First-principles data

Compound & Space group & Method & Result & experiment \\
\hline
TaSeS & P6$_{3}$mc, No. 186 & r2SCAN+D4 & degree of current spin polarization (negative when minority-spin dominated) 9 %; RMS Fermi velocity v$_{F}$,rms 2.61 10⁵ m/s; minimum plasma energy ħω_p over all directions 0.98 eV; largest principal value of the plasma frequency tensor 2.45 eV; ρλ figure of merit 33.0 10⁻¹⁶ Ω m²; resistivity–mean free path product along the most favorable axis 24.2 10⁻¹⁶ Ω m² & - \\
CaMn2P2 & P-3m1 & r2SCAN meta-GGA & maximum local magnetic moment 3.84 μ_B; saturation magnetization 0.00 T; E(lowest non-FM order) − E(FM) -405 meV per magnetic atom & ordered moment 4.2 μB (single crystal, for Mn, 6 K, single-crystal neutron diffraction) \\